Q: What does HSE06+D3(BJ) give for Sb₂PS₂ (space group C2/m)?
A: The E_f is -0.27 eV/atom.

Task: estimate the PET-OMAD-S (machine-learned potential) result for SnSi₇C₈ (space group F-43m).
Answer: E_f -0.07 eV/atom

Task: estimate the r2SCAN+rVV10 result for CdBe6S7 (space group R3m).
Answer: E_f -1.16 eV/atom

Task: estimate the BEEF-vdW result for Bi3Sb2Se (space group P-3m1).
Answer: E_f -0.03 eV/atom

Task: estimate the DFT (r2SCAN) result for CuPtCoTi (space group F-43m).
Answer: E_f -0.40 eV/atom

Q: What does optB88-vdW give for Ga₂CdSe₂Te₂ (space group C2)?
A: The E_f is -0.48 eV/atom.

Q: What does SOGGA give for Na₃K₃Sb₂AsH₃ (space group R3) (remark: doubtful: it includes the strain energy of another functional's geometry)?
A: The E_f is -0.24 eV/atom.

Q: What does MACE-MPA-0 (machine-learned potential) give for Zn₅Mg (space group P-6m2)?
A: The E_f is 0.02 eV/atom.

Q: What does rSCAN give for RhMo₂Ti₂ (space group I4/mmm) (remark: doubtful: it includes the strain energy of another functional's geometry)?
A: The E_f is -0.51 eV/atom.

Q: What does MACE-MPA-0 (machine-learned potential) give for LiO (space group P4₂/mmc)?
A: The E_f is -1.23 eV/atom.
Experimentally, Li2O2 (P63/mmc) has a formation enthalpy of -151.2 kcal/mol (298 K).

Task: estimate the MACE-MPA-0 (machine-learned potential) result for Sn₅Sr (space group P6/mmm).
Answer: E_f -0.26 eV/atom

Q: What does MS-B86bl give for CuRhAg₄ (space group I422) (remark: doubtful: it includes the strain energy of another functional's geometry)?
A: The E_f is 0.28 eV/atom.

Task: estimate the DFT (PBEsol) result for HgMgO₂ (space group P6₃/mmc).
Answer: E_f -1.60 eV/atom

Q: What does MACE-MPA-0+D3(BJ) (machine-learned potential) give for TiZrSr₂O₆ (space group C2/m)?
A: The E_f is -3.43 eV/atom.

Q: What does MACE-MPA-0 (machine-learned potential) give for NaRhSe2 (space group R-3m)?
A: The E_f is -0.68 eV/atom.

Task: estimate the rev-vdW-DF2 result for IrTa₃Zr₂ (space group R-3m) (remark: doubtful: it includes the strain energy of another functional's geometry).
Answer: E_f -0.38 eV/atom

Q: What does DFT (r2SCAN) give for Zr₃N₄ (space group C2/m)?
A: The E_f is -1.80 eV/atom.

Task: estimate the DFT (r2SCAN) result for SrYAl3Ga (space group R3m).
Answer: E_f -0.43 eV/atom

Q: What does PET-OMat-S (machine-learned potential) give for NaScS2 (space group R3m)?
A: The E_f is -1.73 eV/atom.

Task: estimate the DFT (r2SCAN) result for Mg5ZnS2Te4 (space group Cm).
Answer: E_f -1.12 eV/atom

Task: estimate the r2SCAN+SOC result for W₄Ta (space group I4/mmm).
Answer: E_f -0.08 eV/atom

Q: What does optB88-vdW give for Bi₄Ir₄Se₃S (space group R3) (remark: doubtful: it includes the strain energy of another functional's geometry)?
A: The E_f is -0.18 eV/atom.

Task: estimate the vdW-DF3-opt2 result for AgTlTe (space group Pnma) (remark: doubtful: it includes the strain energy of another functional's geometry).
Answer: E_f -0.18 eV/atom
In the lab, it shows a formation enthalpy of -0.2197 eV/atom (298 K, EMF).

Q: What does DFT (PBEsol) give for Al₂AgNaS₄ (space group I-4)?
A: The E_f is -0.98 eV/atom.